SevenNet-0 (machine-learned potential) run on thallium niobium selenide Tl₃NbSe₄ in I4̄3m, cubic, biaxially strained by -1% in the (110) plane finished: strain energy = 0.103 meV atom⁻¹, average in-plane stress (tensile positive) = -0.064 GPa
CHGNet 0.3.0 (machine-learned potential) run on titanium niobium vanadium oxide Ti₂NbVO₈ in C2/m, monoclinic finished: Hill shear modulus = 61.84 GPa, E_Hill = 166.9 GPa, isotropic Poisson ratio (VRH) = 0.350, isotropic aggregate V_P = 7.662 km/s, v_t (polycrystal) = 3.683 km/s, Debye temperature from elastic constants = 551.7 K
AM05 run on tungsten molybdenum nitride W₃Mo₅N₈ in Pmm2, orthorhombic, ordered Pmm2 structure with 44% unlike-atom pairs (remark: doubtful: it includes the strain energy of another functional's geometry) finished: heat of formation = -0.64 eV per atom
MACE-MPA-0 (machine-learned potential) run on GaAlAs2 in R3m, -2.4% biaxial strain in the (0001) plane, other dimensions held finished: strain energy = 16.54 meV atom⁻¹, average in-plane stress (tensile positive) = -4.947 GPa
r2SCAN meta-GGA run on HfTiSnSiO₈ in I4̄m2, tetragonal, 12 GPa finished: reciprocal of the direction-averaged inverse hole effective mass = 1.425 mₑ
r2SCAN meta-GGA run on Si11C in Pm, +1% biaxial strain in the (001) plane finished: electronic density of states near the Fermi level (within about 0.4 eV) = 0.043 states/eV per atom, strain energy = 2.602 meV atom⁻¹, average in-plane stress (tensile positive) = 2.289 GPa
GLLB-SC run on magnesium mercury sulfide MgHgS₂ in R3m, rhombohedral finished: reciprocal of the direction-averaged inverse hole effective mass = 0.396 mₑ
PBE+U run on CdCuCoF6 in P-31c finished: atomic volume = 13.3 A^3/atom
SevenNet-l3i5 (machine-learned potential) run on Si₂GeSn in Pmm2, orthorhombic, (001) in-plane biaxial strain of -2.4%, no out-of-plane cell relaxation finished: strain energy = 15.22 meV atom⁻¹, average in-plane stress (tensile positive) = -4.369 GPa
rev-vdW-DF2 run on W₃VS₅Se₃ in P3m1, trigonal, biaxially strained by +3% in the (0001) plane finished: calculated bandgap energy = 0.00 eV
AM05 run on Ti₃V₃C₄Si₂ in P3m1, trigonal finished: atomic volume = 11.0 A^3/atom
DFT (PBE) run on Mo-Ru-Co compound Mo₂Ru₃Co in Cm, monoclinic, uniaxially strained by +1.6% along [010] finished: electronic density of states near the Fermi level (within about 0.2 eV) = 1.060 states/eV per atom, strain energy = 3.354 meV atom⁻¹, axial stress under uniaxial loading (tensile positive) = 4.760 GPa
r2SCAN meta-GGA run on TaAs in I41md finished: atomic volume = 17.4 A^3/atom
WC run on yttrium aluminum nitride Y₃AlN₄ in R3̄m, rhombohedral finished: heat of formation = -1.83 eV per atom
HSE06 hybrid DFT run on strontium lead ruthenium oxide SrPbRu₂O₆ in Pmma, orthorhombic, ordered Pmma structure with 33% unlike-atom pairs finished: calculated bandgap energy = 0.00 eV
DFT (PBEsol) run on TaNbSi₂C₄ in P3m1, trigonal, ordered P3m1 structure with 40% unlike-atom pairs finished: atomic volume = 12.2 A^3/atom
r2SCAN meta-GGA run on molybdenum tungsten antimonide MoWSb₂ in P3̄m1, trigonal finished: net magnetic moment μ = 0.00 Bohr magnetons per atom
PET-OMAD-S (machine-learned potential) run on zirconium carbide Zr₆C₅ in C2/m, monoclinic finished: bulk modulus B = 160 GPa
r2SCAN meta-GGA run on MgZnSi₂O₆ in Cm, monoclinic, using the MgZnGe₂O₆ cell parameters (remark: doubtful) finished: reciprocal of the direction-averaged inverse hole effective mass = 6.840 mₑ
HSE06 hybrid DFT run on Ga₄P₃Sb in Amm2, orthorhombic, using the In₄P₃Sb cell parameters (remark: doubtful: the step to a band edge, which was taken from another method's bands, may not hold here) finished: calculated bandgap energy = 0.00 eV
DFT (PBE) run on R8 Si in R-3, +1% uniaxial strain along [0001] finished: atomic volume = 18.4 A^3/atom; vs lab value: unstrained Si (Fd-3m): volume 20.02 Å³/atom (298 K, diffraction)
DFT (PBEsol) run on Rh3Al4 in Cm finished: atomic volume = 14.7 A^3/atom
DFT (PBEsol) run on cubic BaTiO3 in Pm-3m finished: Hill shear modulus = 116.7 GPa, E_Hill = 287.9 GPa, relative energy vs. the Amm2 polymorph = 4.16 meV atom⁻¹, isotropic Poisson ratio (VRH) = 0.234, isotropic aggregate V_P = 7.367 km/s; vs lab value: Young's modulus 120 GPa (cubic, ceramic, above Tc); BaTiO3 (P4mm): longitudinal speed of sound 5.65 km/s (293 K, sample density 5.5 g/cm3); BaTiO3 (tetragonal, P4mm): shear modulus 67 GPa (293 K, polycrystal average from single-crystal data), Poisson's ratio 0.332 (polycrystal, 293 K, isotropic average from single-crystal data)
DFT (PBEsol) run on ZnCr2Se4 in Fd-3m (remark: doubtful: it includes the strain energy of another functional's geometry) finished: heat of formation = -0.52 eV per atom
HSE06 hybrid DFT run on Zn₅S₃SeTe in Imm2, orthorhombic, biaxially strained by -1.5% in the (001) plane finished: calculated direct gap E_g,dir = 2.150 eV
PBEsol+D3(BJ) run on In₃NPAs in Imm2, orthorhombic (remark: doubtful: it includes the strain energy of another functional's geometry) finished: heat of formation = -0.03 eV per atom
DFT (PBEsol) run on GaAlNSb in P3m1 finished: calculated density = 5.359 g/cm³, mean NN distance = 2.110 Å, lattice parameter along the a axis = 3.131 Å, c-axis lattice parameter = 8.482 Å, average distance from the Sb site to its 4 nearest neighbors = 3.026 Å
DFT (PBE) run on scandium titanium oxide ScTiO₃ in R3̄c, rhombohedral finished: electronic density of states near the Fermi level (within about 0.2 eV) = 0.439 states/eV per atom, near-E_F spin polarization = 87.84 %, largest on-site spin moment = 0.748 Bohr magnetons
WC run on vanadium titanium carbide V₂TiC₃ in P3̄m1, trigonal (remark: doubtful: it includes the strain energy of another functional's geometry) finished: heat of formation = -0.71 eV per atom
DFT (PBEsol) run on fcc titanium finished: lattice parameter along the a axis = 4.054 Å, calculated density = 4.771 g/cm³, mean NN distance = 2.867 Å, shortest Ti–neighbor distance in the first coordination shell = 2.867 Å, first-shell Ti bond distance (max.) = 2.867 Å; vs lab value: Ti (fcc, Fm-3m): a = 4.116 Å (film, nanostructure, nanocrystalline, ECR plasma sputtered on NaCl, X-ray and electron diffraction); Ti (α, hexagonal close-packed, P63/mmc): density 4.51 g/cm³ (298 K)
DFT-LDA run on NaBaZrBiO₆ in F4̄3m, cubic, biaxially strained by +2.4% in the (001) plane finished: strain energy = 16.35 meV atom⁻¹, average in-plane stress (tensile positive) = 7.665 GPa
r2SCAN meta-GGA run on Pb₃GaPO₇ in P6₃mc, hexagonal (remark: doubtful) finished: reciprocal of the direction-averaged inverse hole effective mass = 1.441 mₑ